When Ni3Te4 (#166) (P = 20 GPa) is calculated with r2SCAN meta-GGA, the unit-cell parameter a is 3.600 Å, the lattice parameter c is 32.22 Å, the crystallographic density Dx is 9.459 g/cm3, the average nearest-neighbour interatomic distance is 2.487 Å, the shortest Te–neighbor distance in the first coordination shell is 2.452 Å and the longest center-to-vertex distance in the Te coordination polyhedron is 2.553 Å.
We ran HSE06 hybrid DFT on SrTa2O6 (#12) (+1% (100) biaxial strain) and found that its unit-cell parameter a is 9.964 Å, its lattice parameter b is 3.904 Å, its lattice parameter c is 7.661 Å, its crystallographic density Dx is 6.723 g/cm3, its average nearest-neighbour interatomic distance is 1.950 Å and its shortest Ta–neighbor distance in the first coordination shell is 1.817 Å.
We ran r2SCAN meta-GGA on Pt5PbP (#123) and found that its unit-cell parameter a is 3.975 Å, its lattice parameter c is 7.289 Å, its crystallographic density Dx is 17.50 g/cm3, its average nearest-neighbour interatomic distance is 2.541 Å, its shortest P–neighbor distance in the first coordination shell is 2.432 Å and its longest center-to-vertex distance in the P coordination polyhedron is 2.432 Å.
We ran r2SCAN+D3(BJ) on ordered HfSSe0.75Te0.25 (#156) and found that its unit-cell parameter a is 3.702 Å, its lattice parameter c is 24.50 Å, its crystallographic density Dx is 6.891 g/cm3 and its average nearest-neighbour interatomic distance is 2.605 Å.
We ran r2SCAN meta-GGA on Ag2SiS3 (#14) (+1% (001) biaxial strain) and found that its unit-cell parameter a is 6.696 Å, its lattice parameter b is 6.714 Å, its lattice parameter c is 13.17 Å, its crystallographic density Dx is 4.357 g/cm3, its average nearest-neighbour interatomic distance is 2.263 Å and its shortest S–neighbor distance in the first coordination shell is 2.093 Å. Measurements on unstrained Ag2SiS3 (monoclinic, P21/c) find a density of 4.3988 g/cm³ (calculated from X-ray cell).
When beta-KrF2 (P = 1 GPa) is calculated with HSE06+D3, the unit-cell parameter a is 4.537 Å, the lattice parameter c is 5.693 Å, the crystallographic density Dx is 3.451 g/cm3, the average nearest-neighbour interatomic distance is 1.874 Å, the shortest Kr–neighbor distance in the first coordination shell is 1.874 Å and the longest center-to-vertex distance in the Kr coordination polyhedron is 1.874 Å. When KrF2 (P42/mnm) at ambient pressure is measured, a = 4.585, c = 5.827 Å (193 K). When KrF2 (solid) at ambient pressure is measured, the density is 3.24 g/cm³.
We ran r2SCAN+D3(BJ) on C20H10N2 (#2) (P = 4.5 GPa) and found that its unit-cell parameter a is 3.479 Å, its lattice parameter b is 11.90 Å, its lattice parameter c is 12.93 Å, its crystallographic density Dx is 1.736 g/cm3, its average nearest-neighbour interatomic distance is 1.168 Å and its shortest H–neighbor distance in the first coordination shell is 1.075 Å. In the lab, C20H10N2 (P-1) shows a = 3.79, b = 12.861, c = 13.503 Å (100 K, X-ray diffraction, on the paper's own axes).
We ran HSE06 hybrid DFT on tetragonal CsPbBr3 (uniaxial strain ε = -3% along [001]) and found that its unit-cell parameter a is 8.346 Å, its lattice parameter c is 5.853 Å, its crystallographic density Dx is 4.723 g/cm3, its average nearest-neighbour interatomic distance is 3.125 Å, its shortest Cs–neighbor distance in the first coordination shell is 3.741 Å and its longest center-to-vertex distance in the Cs coordination polyhedron is 4.173 Å. When unstrained CsPbBr3 (orthorhombic, Pnma) is measured, the density is 4.87 g/cm³ (300 K).
We ran r2SCAN meta-GGA on TaIr2 (Cmmm) and found that its unit-cell parameter a is 3.933 Å, its lattice parameter b is 12.05 Å, its lattice parameter c is 3.870 Å, its crystallographic density Dx is 20.47 g/cm3, its average nearest-neighbour interatomic distance is 2.726 Å and its shortest Ir–neighbor distance in the first coordination shell is 2.703 Å.
When Ta5NbMo6 (#71) (-1.5% (100) biaxial strain) is calculated with r2SCAN meta-GGA, the unit-cell parameter a is 4.637 Å, the lattice parameter b is 6.344 Å, the lattice parameter c is 13.43 Å, the crystallographic density Dx is 13.22 g/cm3, the average nearest-neighbour interatomic distance is 2.741 Å and the shortest Mo–neighbor distance in the first coordination shell is 2.739 Å.
When Ba2IrO4 (I4/mmm) (-1% biaxial strain in the (001) plane) is calculated with r2SCAN meta-GGA, the unit-cell parameter a is 3.982 Å, the lattice parameter c is 13.44 Å, the crystallographic density Dx is 8.274 g/cm3, the average nearest-neighbour interatomic distance is 2.214 Å, the shortest O–neighbor distance in the first coordination shell is 1.991 Å and the longest center-to-vertex distance in the O coordination polyhedron is 2.078 Å. In the lab, unstrained Ba2IrO4 (K2NiF4-type layered perovskite, tetragonal, I4/mmm) shows a = 4.03, c = 13.333 Å.
We ran r2SCAN meta-GGA on Sc7Ge2Te2 (Imm2) (+0.75% uniaxial strain along [001]) and found that its unit-cell parameter a is 4.002 Å, its lattice parameter b is 13.85 Å, its lattice parameter c is 8.950 Å, its crystallographic density Dx is 4.788 g/cm3, its average nearest-neighbour interatomic distance is 2.805 Å and its shortest Te–neighbor distance in the first coordination shell is 2.861 Å.